Calculated properties

Calculations on SnAgIr$_{2}$Zr$_{2}$ScSb$_{2}$ [Imm2] with HSEsol yield a calculated minimum direct energy gap of 1.38 eV, a bandgap calculated with spin–orbit coupling (SOC) of 1.06 eV, a density of 9.55 g cm⁻³ and an energy above the lowest-energy combination of other phases of 61 meV atom⁻¹. With r2SCAN0, we obtain for lutetium pyrosilicate [P-31m] a calculated minimum direct energy gap of 7.37 eV, a density of 5.36 g cm⁻³ and an energy above the lowest-energy combination of other phases of 186 meV atom⁻¹. Experiment gives Lu2Si2O7 (C2/m) an optical gap of 7.15 eV (10 K, exciton peak in synchrotron VUV luminescence excitation). Experiment gives Lu2Si2O7 (thortveitite type, monoclinic, C2/m) a density of 6.23 g/cm³. With HSE06 hybrid DFT, we obtain for Mg2AlVN4 [I-4] a calculated minimum direct energy gap of 4.17 eV. Calculations on CdI2-type tin(IV) selenide with HSE06 hybrid DFT yield a calculated minimum direct energy gap of 1.85 eV. In experiments on it, the smallest direct gap is 1.62 eV (optical measurement). With HSE06 hybrid DFT, we obtain for MgAg$_{2}$GeSe$_{4}$ [I-42m] a calculated minimum direct energy gap of 1.19 eV, a density of 5.00 g cm⁻³ and an energy above the lowest-energy combination of other phases of 14 meV atom⁻¹. With HSEsol, we obtain for BaHfN2 [P4/nmm] a calculated minimum direct energy gap of 2.23 eV, a bandgap calculated with spin–orbit coupling (SOC) of 2.11 eV, a density of 8.18 g cm⁻³ and an energy above the lowest-energy combination of other phases of -110 meV atom⁻¹. Measurements on it find a smallest direct gap of 2.18 eV (298 K, diffuse reflectance) and a band gap of 2.17 eV (polycrystal, optical absorption edge). Calculations on CuAu-ordered AlGaN$_{2}$ with HSE06 hybrid DFT yield a calculated minimum direct energy gap of 4.17 eV. Calculations on Ga3AlGeTe4 [P1] with r2SCANh yield a calculated minimum direct energy gap of 2.10 eV, a bandgap calculated with spin–orbit coupling (SOC) of 1.76 eV, a density of 5.15 g cm⁻³ and an energy above the lowest-energy combination of other phases of 18 meV atom⁻¹. With HSE06+D3, we obtain for Ga2TeSe2 [Pmmn] a calculated minimum direct energy gap of 0.74 eV, a bandgap calculated with spin–orbit coupling (SOC) of 0.53 eV, a density of 5.41 g cm⁻³ and an energy above the lowest-energy combination of other phases of 61 meV atom⁻¹. With HSE06 hybrid DFT, we obtain for chalcopyrite cadmium germanium arsenide a calculated minimum direct energy gap of 0.44 eV and a bandgap calculated with spin–orbit coupling (SOC) of 0.38 eV. When CdGeAs2 (I-42d) is measured, the band gap is 0.57 eV and the band gap is 0.53 eV. With HSE06 hybrid DFT, we obtain for Ti5WO13 [C2] a calculated minimum direct energy gap of 3.53 eV, a bandgap calculated with spin–orbit coupling (SOC) of 3.50 eV, a density of 5.20 g cm⁻³ and an energy above the lowest-energy combination of other phases of 54 meV atom⁻¹. With HSE06 hybrid DFT, we obtain for GaHgCsSe$_{3}$ [C2/c] a calculated minimum direct energy gap of 1.95 eV.